First-principles data

- HfSrO3 in Imma, +1% [100] uniaxial strain, lateral dimensions fixed: HSE06@PBE calculated band gap 5.83 eV; vs experiment: unstrained HfSrO3 (cubic perovskite, Pm-3m): band gap = 6.1 eV
- B31 MnP: DFT (PBE) net magnetic moment 0.69 μB/atom; vs experiment: saturation moment per atom = 0.6 μB
- rock-salt NiO, ε_biax = -3% in the (110) plane: MACE-MPA-0 (machine-learned potential) volume 9.2 Å³/atom; vs experiment: unstrained NiO (Fm-3m): volume = 9.12 Å³/atom (diffraction)
- ordered ZnTe0.75S0.25 in P-43m, ε_biax = -0.8% in the (001) plane: DFT (PBEsol) lowest optical phonon at the zone centre (negative if imaginary) 51.21 cm⁻¹
- RuW in Fd-3m: LDA+SOC (remark: doubtful: it includes the strain energy of another functional's geometry) formation energy 0.15 eV/atom
- PbCdS2 in R-3m: MACE-MPA-0 (machine-learned potential) formation energy -0.52 eV/atom
- In3GaS4 in P3m1: PET-OMat-S+D3(BJ) (machine-learned potential) formation energy -0.61 eV/atom
- anatase-type SnO2 in I41/amd: DFT (r2SCAN) (remark: doubtful: it includes the strain energy of another functional's geometry) formation energy -1.80 eV/atom; vs experiment: SnO2 (rutile, P42/mnm): formation enthalpy = -138.8 kcal/mol
- NbWGe2Si2 in Cm: PBE+SOC density of states within about 0.2 eV of the Fermi level 0.272 states/eV per atom
- GaInAg2Te4 in Aem2: DFT (LDA) density of states within about 0.4 eV of the Fermi level 0.097 states/eV per atom, energy relative to the I-4 order 31.75 meV/atom
- L12 Ag3Au: EAM (force field) volume 16.8 Å³/atom
- GaInS3 in R3c, +3% biaxial (0001) strain at constant perpendicular cell length: DFT (r2SCAN) (remark: without LO-TO splitting) highest zone-center phonon frequency 328 cm-1
- hexagonal WS2, +3% biaxial (0001) strain at constant perpendicular cell length: LDA (VWN) mean electron effective mass 0.43 m_e
- AlGaNP in R3m, under 5 GPa: DFT (r2SCAN) change in volume -3.684 %
- Al2Ni7Si2 in P-6m2: DFT (PBE) calculated band gap 0.00 eV
- Zr7Sr2O16 in R-3: DFT (PBE) (remark: doubtful: it includes the strain energy of another functional's geometry) formation energy -3.37 eV/atom
- Na2TaNbO6 in P4/mmm: DFT (PBEsol) shear modulus (Hill average) 112.5 GPa, Young's modulus (Hill average) 284.4 GPa, elastic constant C11 455.9 GPa, elastic constant C12 73.54 GPa, elastic constant C13 73.48 GPa
- PtHfS4 in P2/m, ε_biax = -0.75% in the (100) plane: PBE+D3(BJ) volume 19.6 Å³/atom
- cubic ReO3 in Pm-3m, at 15 GPa: SCAN (remark: doubtful) density of states within about 0.2 eV of the Fermi level 0.197 states/eV per atom
- Al3ScO6 in Cm, ε_biax = +1.2% in the (100) plane: DFT (r2SCAN) calculated smallest direct gap 4.925 eV
- SnInPt in F-43m, +3.6% uniaxial deformation along [001]: DFT (PBEsol) volume 22.1 Å³/atom
- Ga7As3PSb3 in P1: DFT (PBEsol) calculated band gap 0.00 eV
- ZnHgSeTe in P3m1, ε_biax = -1.5% in the (11-20) plane: WC calculated band gap 0.00 eV
- cubic perovskite TiSrO3: SCAN (remark: doubtful: it includes the strain energy of another functional's geometry) formation energy -3.53 eV/atom; vs experiment: formation enthalpy = -1672.4 kJ/mol (298 K)
- Li2AgNaH8N4 in C2, +3.6% [001] uniaxial strain, lateral dimensions fixed: HSE06@PBE calculated band gap 3.52 eV
- HfSSe in P-3m1, under 4 GPa: PBE+D3(BJ) (remark: without LO-TO splitting) highest zone-center phonon frequency 337 cm-1
- β-TaNO in P21/c, +1% uniaxial strain along [100]: DFT (PBE) mean electron effective mass 0.93 m_e
- Zn6STe5 in P-4m2: DFT (r2SCAN) formation energy -0.61 eV/atom
- alpha-Sr2CrO4 in I4/mmm: LDA+U net magnetic moment 0.29 μB/atom
- B4 MgO, +1.6% uniaxial deformation along [11-20]: DFT (PBEsol) (remark: without LO-TO splitting) highest zone-center phonon frequency 533 cm-1; vs experiment: unstrained MgO (rocksalt, Fm-3m): highest zone-centre phonon = 396 cm⁻¹ (single crystal, 300 K, infrared spectroscopic ellipsometry)
- TaZrYLu in Pmm2, ε_biax = -1.5% in the (001) plane: DFT (r2SCAN) volume 24.3 Å³/atom
- GeZrO4 in P21/m, -1% uniaxial deformation along [010]: SevenNet-l3i5 (machine-learned potential) volume 11.9 Å³/atom; vs experiment: unstrained GeZrO4 (I41/a): volume = 10.41 Å³/atom (diffraction)